At the r2SCAN, from the optical spectrum level, LiMo2S4 in I4122 (wavelength: 633, thickness: 10) shows a plasma energy of the free electrons of 1.26 eV.
At the DFT-HSE06 level, monoclinic potassium thiocyanate in Cm, No. 8 shows a calculated least direct gap of 5.77 eV.
At the DFT-r2SCAN level, rhombohedral In$_2$ErPmTe$_4$ in R-3m, No. 166 (remark: 4f moments left out) shows a magnetic moment of 0.00 μB per atom.
According to r2SCAN+rVV10, BaThTe4 in C2/m has a volume of 35.3 Å³ per atom.
According to DFT-r2SCAN, monoclinic rubidium hexachloroantimonate(V) in C2/c, No. 15 (window: 120 400) has a strongest Raman line between 120 and 400 cm⁻¹ of 319 cm⁻¹, a scattering efficiency of the strongest Raman line between 120 and 400 cm⁻¹ of 941.2 10⁻⁹ per cm and steradian, a scattering efficiency of all the Raman lines between 120 and 400 cm⁻¹, longitudinal ones aside of 1408.6 10⁻⁹ per cm and steradian, a share of the strongest Raman line between 120 and 400 cm⁻¹ in the spectrum's area of 62 % and a highest vibration at Γ, without the longitudinal shift of 350 cm⁻¹.
At the PBEsol, Reuss's bound at 300 K level, cubic Rh$_3$Ac$_4$ in I-43d, No. 220 shows a Reuss bulk modulus at 300 K by PBEsol of 58.6 GPa.
At the DFT-r2SCAN level, hexagonal barium iodide in P-62m, No. 189 shows an electronic permittivity of 4.14.
According to DFT-r2SCAN, InMo6S8 in R-3 has a spin polarisation of the current, negative for the minority spin of 0.0 %, a lowest plasma frequency of any direction of 1.44 eV, a highest plasma frequency of any direction of 1.95 eV, a resistivity times mean free path of 40.9 10⁻¹⁶ Ω m², a resistivity times mean free path, along the best axis of 28.6 10⁻¹⁶ Ω m² and a resistivity times mean free path, along the worst axis of 52.2 10⁻¹⁶ Ω m².
At the strained cells' levels (r2SCAN, without spin-orbit coupling) level, rhombohedral Mg$_2$Cu$_2$Se$_3$ in R-3m, No. 166 (temperature: 300, bands: hse06, carriers: holes, doping: 19) shows a holes' deformation potential of 1.2 eV.
At the DFT-r2SCAN level, BaCd2PbBi intermetallic in Cmcm, #63 shows a volume of 32.0 Å³ per atom.
At the G₀W₀@HSE06 level, orthorhombic tin monosulfide in Pnma, No. 62 (start: HSE06) shows a least direct gap by G0W0 from HSE06 of 1.17 eV and an excess of the least direct gap over the band gap by G0W0 from HSE06 of 0.51 eV. Experimentally, it has a smallest direct gap of 1.3 eV (orthorhombic, bulk).
According to DFT-HSE06, tetragonal ordered Sn$_{0.5}$Ge$_{0.5}$O$_2$ in I-4, No. 82 has a calculated least direct gap of 4.93 eV, a density of 3.62 g/cm³ and an energy above competing phases of 182 meV/atom.
At the DFT-PBEsol level, Y5Ge3 in P63/mcm shows a formation energy of -0.89 eV per atom. In the lab, it shows a formation enthalpy of -718.4 kJ/mol (298.15 K).
At the DFT-r2SCAN level, Na5As2H in R3m shows a magnetic moment of 0.00 μB per atom.
At the isotropic Eliashberg theory in PBEsol level, B2 MgTl in Pm-3m shows a superconducting temperature by isotropic Eliashberg theory of 1.7 K. In experiments on it, the superconducting temperature is 2.75 K.
According to DFT-r2SCAN, perovskite TmLaO$_3$ has an electronic permittivity of 4.26, a lowest optical vibration at Γ of 77 cm⁻¹, a highest vibration at Γ, with the longitudinal shift of 636 cm⁻¹ and a mean frequency of the polar vibrations of 121 cm⁻¹.
At the DFT-HSE06 level, orthorhombic MoVKO$_6$ in Pnma, No. 62 shows a calculated least direct gap of 4.46 eV.
At the DFT-r2SCAN level, AlGeTe3 in R-3 (temperature: 300, doping: 19) shows a complexity factor with 10¹⁹ electrons per cm³ at 300 K of 6.3, a ratio of the best axis's peak power factor with electrons at 300 K to the worst axis's at that doping of 10.9, a complexity factor with 10¹⁹ holes per cm³ at 300 K of 3.2 and a ratio of the best axis's peak power factor with holes at 300 K to the worst axis's at that doping of 1.6.
At the DFT-HSE06 level, rhombohedral Ba$_2$B$_3$S$_6$Br in R32, No. 155 shows a volume of 28.9 Å³ per atom.
At the DFT-r2SCAN level, tetragonal Co$_4$SrLiP$_4$ in P4/mmm, No. 123 shows a volume of 14.3 Å³ per atom.
According to DFT-r2SCAN, orthorhombic IrRhP in Pnma, No. 62 has a formation energy of -0.49 eV per atom.
According to DFT-r2SCAN, orthorhombic Al$_2$Ba$_3$F$_{12}$ in Pnnm, No. 58 has a volume of 14.0 Å³ per atom. As measured, it has a volume of 14.12 Å³/atom (diffraction).
At the DFT-HSE06 level, monoclinic HfSrTl$_2$S$_4$ in C2/c, No. 15 shows a calculated band gap of 2.06 eV.
According to DFT-r2SCAN, rhombohedral CaGeH in R-3m, No. 166 has a formation energy of -0.58 eV per atom.